Computed values

| compound | space group | system | theory | remark | result | experiment |
|---|---|---|---|---|---|---|
| AlGe2S5Sb | P3m1 | sheet, 2 layers | rev-vdW-DF2 | - | mean NN distance 2.598 Å; thickness excluding van der Waals radii 27.74 Å; average interlayer spacing 15.33 Å | - |
| CoMn2Pd(110) surface | P4/mmm | 8.3 Å film | DFT (r2SCAN) | doubtful: it includes the strain energy of another functional's geometry | specific surface energy 2.0 J/m2 | - |
| AlGaN2 | P3m1 | Sc substitutional on Al (Sc_Al) (site 3 of 3), 1 in 12 | HSEsol | - | calculated largest energy gap near the Fermi level 3.941 eV; calculated E_gap (HOMO-LUMO) 3.941 eV | - |
| Se2Ta | - | Bi substitutional on Se (Bi_Se) in a sheet, 1 in 24 | DFT-PBE | - | cell parameter a 3.454 Å; thickness excluding van der Waals radii 4.056 Å; average distance from the dopant site to its 3 nearest neighbors 3.047 Å; areal strain based on area per atom -0.911 % | - |
| MoSTe | P3m1 | sheet, 1 layer | PBE+D3(BJ) | doubtful | electron affinity 4.8 eV | - |
| shandite Ni3Pb2S2 | - | neutral vacant Pb site (Va_Pb) (8-fold site), 28-atom cell, from the pure elements | DFT (r2SCAN) | - | ΔEf 1.7 eV | - |
| LiPd | P-6m2 | - | DFT-PBEsol | - | cell parameter a 2.741 Å; c 4.143 Å; ρ 6.982 g/cc; mean NN distance 2.607 Å; shortest interatomic distance 2.607 Å | a = 2.767, c = 4.149 Å (diffraction) |
| CdTe(110) surface | - | 11.7 Å film | PBE+D3(BJ) | - | ionization potential 5.3 eV | ionisation energy = 5.78 eV ((110) face, photothreshold) |
| ScYO3 | C2/m | (100) surface, 11.6 Å film | RPBE | - | electron affinity 1.9 eV | - |
| Pd2AuAgCu2Sn2 | Pm | - | revPBE+SOC | - | average DOS within approximately ±0.4 eV of the Fermi level 0.369 states/eV per atom | - |
| CaClF(11-20) surface | P6_3/mmc | 5.9 Å film | DFT (r2SCAN) | - | electron affinity 1.2 eV | - |
| HfO4Zr | - | sheet | DFT-PBEsol | - | cell parameter a 3.228 Å; lattice constant b 5.593 Å; mean NN distance 2.089 Å; thickness excluding van der Waals radii 1.919 Å; mean nearest-neighbour (NN) distance of hafnium for a coordination number of 6 2.088 Å | - |
| As4HfZr | Pmn2_1 | - | PET-OMat-S (machine-learned potential) | - | volume per atom 19 A^3/atom | - |
| In | I4/mmm | (001) surface, 13.6 Å film | r²SCAN+D3(BJ) | doubtful: it includes the strain energy of another functional's geometry | specific surface energy 0.6 J/m2 | In (I4/mmm): mean surface energy = 0.674 J/m² (high temperature, near melting point) |
| PdAuSn8 | C222 | (010) surface, 17.4 Å film | PET-OMat-S (machine-learned potential) | - | specific surface energy 0.3 J/m2 | - |
| CaF2-type CoSi2 | - | - | PW91 | doubtful: it includes the strain energy of another functional's geometry | formation energy per atom -0.4 eV per atom | formation enthalpy = -99 kJ/mol, or -0.342 eV/atom (298 K) |
| GaTe | R3m | - | r²SCAN+D3(BJ) | - | cell parameter a 4.070 Å; c 25.39 Å; ρ 5.398 g/cc; mean NN distance 2.545 Å; average interlayer spacing 8.462 Å | GaTe (monoclinic, C2/m): density = 5.44 g/cm³ |
| MgN2Si(11-20) surface | R3m | 7.7 Å film | DFT-PBE | - | calculated band gap Eg 1.5 eV | bulk MgN2Si (Pna21): band gap = 5.6 eV (X-ray emission and absorption) |
| In5P2Sb3 | Imm2 | - | PET-MAD-S 1.6 (machine-learned potential) | - | polycrystalline shear modulus in the Voigt-Reuss-Hill approximation 23.71 GPa; Hill Young's modulus EH 61.42 GPa; Poisson's ratio (Voigt–Reuss–Hill average) 0.295; estimated Vickers hardness (empirical correlation) 3.581 GPa; longitudinal acoustic velocity (polycrystalline average) 3.893 km s⁻¹; polycrystalline shear wave velocity 2.099 km s⁻¹ | - |
| ScAlN2 | P3m1 | (11-20) surface, 5.0 Å film | DFT-PBEsol | - | mean NN distance 1.891 Å; distance between the top and bottom atomic planes of the slab 3.475 Å; shortest interatomic distance 1.816 Å | - |
| CdSe2Zn | P-4m2 | Al substitutional on Zn (Al_Zn), 1 in 8 | DFT (LDA) | doubtful: it includes the strain energy of another functional's geometry | substitution energy E_sub 0.5 eV | - |
| Ga9In3S9SeTe2 | P31m | neutral interstitial In (In_i), 24-atom cell | r²SCAN+rVV10 | - | calculated largest energy gap near the Fermi level 0.852 eV; calculated E_gap (HOMO-LUMO) 0.000 eV | - |
| S5Se2Sn4Te | - | sheet | DFT-PBEsol | doubtful | work function 5.4 eV | - |
| Sb4Se3Te3 | Pm | sheet, 2 layers | HSE06@PBE | doubtful | electron affinity 4.7 eV | - |